Q: What does hybrid DFT (HSE06) give for a two-dimensional crystal of HfSSe?
A: The calculated widest band gap in the vicinity of the Fermi level is 1.470 eV and the calculated E_LUMO − E_HOMO is 1.470 eV.

Q: What does DSH give for MgCN2 (space group R-3m, rhombohedral)?
A: The calculated widest band gap in the vicinity of the Fermi level is 6.433 eV and the calculated E_LUMO − E_HOMO is 6.433 eV.

Q: What does mBEEF give for P_C (site 2 of 2) in AgC2O2 (space group P21/c, monoclinic) (with 6.25% phosphorus)?
A: The calculated widest band gap in the vicinity of the Fermi level is 0.879 eV and the calculated E_LUMO − E_HOMO is 0.837 eV.

Task: estimate the hybrid DFT (HSE06) result for Sr_i⁰ in NaSrLaBr6 (space group P3, trigonal) (calculated in a cell of 27 atoms).
Answer: calculated widest band gap in the vicinity of the Fermi level 4.189 eV, calculated E_LUMO − E_HOMO 0.844 eV, net μ_spin per cell 0.000 Bohr magnetons and maximum local spin moment 0.004 Bohr magnetons

Task: estimate the DD-RSH-CAM result for Y substituting for Hf in HfNb3O6 (space group R-3) (1 in 4).
Answer: calculated widest band gap in the vicinity of the Fermi level 1.404 eV, calculated E_LUMO − E_HOMO 0.714 eV and maximum local spin moment 0.155 Bohr magnetons

Q: What does hybrid DFT (HSE06) give for TlCuMnSe2 (space group I-4m2, tetragonal) (remark: not the ground state)?
A: The calculated widest band gap in the vicinity of the Fermi level is 1.401 eV, the calculated E_LUMO − E_HOMO is 1.401 eV and the maximum local spin moment is 4.478 Bohr magnetons.

Task: estimate the DD-RSH-CAM result for a neutral Zn vacancy (site 1 of 2) in CdZn3Se4 (space group Pmm2) (32-atom cell) (remark: doubtful: a hybrid seldom loses a moment, so this one has probably kept a false state from its start).
Answer: calculated widest band gap in the vicinity of the Fermi level 2.166 eV, calculated E_LUMO − E_HOMO 0.000 eV, net μ_spin per cell 0.000 Bohr magnetons and maximum local spin moment 0.000 Bohr magnetons
As measured, CdZn3Se4 (alloy, F-43m) has a band gap of 2.46 eV (film, 15 K, photoluminescence).

Task: estimate the r2SCANh+SOC result for O_i⁰ in La2CdZnAs2O2 (space group P-4m2, tetragonal) (calculated in a cell of 32 atoms).
Answer: calculated widest band gap in the vicinity of the Fermi level 1.913 eV and calculated E_LUMO − E_HOMO 1.913 eV

Task: estimate the hybrid DFT (HSE06) result for Pt_Sn in Sr2SnO4 (space group P42/ncm, tetragonal) (1 in every 4 substituted).
Answer: calculated widest band gap in the vicinity of the Fermi level 2.895 eV and calculated E_LUMO − E_HOMO 2.895 eV
When undoped Sr2SnO4 (Cmce) is measured, the optical gap is 4.6 eV (roughly, at an unstated temperature, by optical absorption).

Q: What does rev-vdW-DF2 give for WMoSe3Te (space group P-3m1, trigonal)?
A: The calculated widest band gap in the vicinity of the Fermi level is 0.690 eV and the calculated E_LUMO − E_HOMO is 0.690 eV.

Task: estimate the DFT (r2SCAN) result for Cr substituting for Sn (site 1 of 2) in SnS2 (space group R-3m) (1 in 12).
Answer: calculated widest band gap in the vicinity of the Fermi level 1.073 eV and calculated E_LUMO − E_HOMO 0.000 eV
In experiments on undoped SnS2 (2H polytype, hexagonal layered, P-3m1), the band gap is 2.25 eV (single crystal, 300 K, FTIR optical absorption).

Q: What does r2SCAN+rVV10 give for Cr_Cu (site 2 of 3) in gamma-CuMoO4 (space group P-1, triclinic) (1 in every 6 substituted)?
A: The calculated widest band gap in the vicinity of the Fermi level is 0.672 eV and the calculated E_LUMO − E_HOMO is 0.000 eV.